DFT results

[OFR2] half-Heusler HfPtSn: volume per atom = 21 Å^3/atom [measured: volume 20.94 Å³/atom (diffraction)]
[BLYP] cubic niobium-three-tin: volume per atom = 20 Å^3/atom [measured: volume 18.42 Å³/atom (diffraction)]
[vdW-DF3-opt2] Li2MoO3(TeO3) [P21/c]: volume per atom = 12 Å^3/atom [measured: volume 12.17 Å³/atom (293 K, diffraction)]
[optB86b-vdW] Mo5Ge3 [P63/mcm]: volume per atom = 15 Å^3/atom
[BLYP] chalcopyrite AgAlS2 [I-42d]: volume per atom = 23 Å^3/atom [measured: volume 20.80 Å³/atom (diffraction)]
[r2SCAN, at 300 K with vibrations] Ti2InC MAX phase: volume per atom = 15 Å^3/atom
[LAK] Pd2HfIn [Fm-3m]: volume per atom = 18 Å^3/atom
[optB86b-vdW] La3Si2 [P4/mbm]: volume per atom = 27 Å^3/atom
[RPBE] calcium dicarbide (CaC2) [I4/mmm]: volume per atom = 17 Å^3/atom [measured: CaC2 (P-1): volume 16.32 Å³/atom (diffraction)]
[r2SCAN+rVV10] PbCuAsS3 [Pmn21]: volume per atom = 22 Å^3/atom [measured: volume 22.44 Å³/atom (diffraction)]
[revPBE] C40 vanadium disilicide: volume per atom = 13 Å^3/atom [measured: volume 12.82 Å³/atom (diffraction)]
[revPBE+D3] C15 LaRh2 [Fd-3m]: volume per atom = 18 Å^3/atom [measured: volume 18.63 Å³/atom (diffraction)]
[r2SCAN0] perite PbBiO2Cl: volume per atom = 19 Å^3/atom [measured: volume 19.49 Å³/atom (diffraction)]
[vdW-DF2] B2 MgAg: volume per atom = 20 Å^3/atom [measured: volume 17.64 Å³/atom (diffraction)]
[DFT (r2SCAN)] LuCo3B2 [P6/mmm]: volume per atom = 10 Å^3/atom [measured: volume 10.77 Å³/atom (diffraction)]
[AM05] disodium metasilicate (Na2SiO3) [Cmc21]: volume per atom = 13 Å^3/atom [measured: volume 12.58 Å³/atom (diffraction)]